DFT results

## PbTiO₃ (R3m, no. 160), -2% strain applied along the [0001] axis
DFT (LDA) results
calculated direct band gap: 2.014 eV

## BN (P6₃/mmc, no. 194), +2.4% equibiaxial strain in (0001)
DFT-PBEsol results
calculated direct band gap: 3.376 eV
lab value: BN (hexagonal (layered), P63/mmc): smallest direct gap 6.42 eV (film, 300 K, photocurrent excitation spectroscopy)